First-principles data

| Formula | Symmetry | System | Functional | Remark | Result | lab value |
|---|---|---|---|---|---|---|
| LiBSe2 | I-42d | - | r²SCAN | - | hole mass (harmonic mean over directions) 0.391 m_e; median energy of the optical transitions 6.380 eV | - |
| In3Sc2N5 | C2/m | +3% uniaxial strain along [001] | GGA-PBEsol | - | hole mass (harmonic mean over directions) 0.451 m_e; energy relative to the unstrained cell 10.60 meV/atom; uniaxial stress, positive in tension 9.647 GPa | - |
| ScAgAlSn | Pmmm | - | SevenNet-l3i5 (machine-learned potential) | - | volume 20 Å³ per atom | - |
| Ta6VFe | Pmmm | - | optPBE-vdW | doubtful: it includes the strain energy of another functional's geometry | energy relative to the I4/mmm order -12.00 meV/atom | - |
| Ru3NiAl4 | Cmmm | - | DFT-LDA | - | density of states within about 0.2 eV of the Fermi level 0.528 states/eV per atom | - |
| C3H5ClN2S | P21/c | - | rVV10 | doubtful | electron effective mass 4.62 electron masses | - |
| La2IrO5 | I4/m | at 5 GPa | GGA-PBEsol | - | computed band gap 0.0 eV | - |
| BaAl2O4 | P6_322 | (0001)-plane biaxial strain: -1.2% | PBE0 | - | computed smallest direct gap 6.600 eV | BaAl2O4 (P63): optical gap 6.5 eV (roughly, at 10 K, by ultraviolet excitation spectroscopy, on a powder) |
| Bi | Pnma | at 4 GPa | GGA-PBEsol | - | mean Fermi velocity 6.722 10⁵ m/s | - |
| ZrNb3Si2 | Fmm2 | - | GGA-PBEsol | - | density of states within about 0.2 eV of the Fermi level 0.666 states/eV per atom | - |
| RuBi2O6 | C2/m | (100)-plane biaxial strain: +0.8% | PBEsol+DMFT | - | largest lasting moment of a d shell in the paramagnet 0.283 μB; largest instantaneous moment of a d shell 1.683 μB; mass enhancement of the quasiparticles 1.234 | - |
| CsRbK2Pt2Te4 | C2 | (010)-plane biaxial strain: +1% | HSE | - | lattice constant a 9.215 Å; lattice constant b 10.70 Å; lattice constant c 8.114 Å; density 5.538 g/cm³; mean distance to the nearest neighbour 3.044 Å; shortest distance from Pt to its first shell of neighbours 2.653 Å | - |
| Fe7Pt | I4/mmm | - | r²SCAN | - | magnetic moment 2.5 μB per atom | - |
| Sn3Cd4SeTe6 | C2/m | - | r²SCAN | - | volume 29 Å³ per atom | - |
| Mg2Ni3Si Laves phase | - | - | rev-vdW-DF2 | - | density of states within about 0.2 eV of the Fermi level 0.387 states/eV per atom | - |
| Pb4Si3 | R3m | - | MS-B86bl | doubtful: it includes the strain energy of another functional's geometry | formation energy 0.4 eV per atom | - |
| rock salt UAs | - | - | DFT-LDA | - | formation energy -0.5 eV per atom | formation enthalpy -234.3 kJ/mol (298.15 K, National Bureau of Standards selected thermochemical value) |
| Ca3MgC4N8 | R-3m | - | r²SCAN | - | volume 13 Å³ per atom | - |
| Zr2VSi2 | P4/mbm | - | r²SCAN | - | volume 17 Å³ per atom | - |
| MgIn2SnAs4 | C2 | - | GGA-PBEsol | - | energy relative to the I-42m order 4.703 meV/atom | - |
| Zn4SnGeO8 | C2/m | - | vdW-DF3-opt1 | - | computed band gap 1.1 eV | - |
| Co3NiGe4 | Pm | in the Ir3NiGe4 lattice | BEEF-vdW | - | density of states within about 0.2 eV of the Fermi level 0.620 states/eV per atom | - |
| B19 TiPt | Pmma | - | r²SCAN | - | density of states within about 0.2 eV of the Fermi level 0.862 states/eV per atom; mean Fermi velocity 3.667 10⁵ m/s | - |
| Zr2SnB | R-3m | - | r²SCAN | - | formation energy -0.6 eV per atom | - |